ScBiO3 (R3c, No. 161), biaxially strained by -0.5% in the (0001) plane by PBEsol → volume 13.4 Å³/atom; vs observed: unstrained ScBiO3 (C2): volume = 13.73 Å³/atom (diffraction)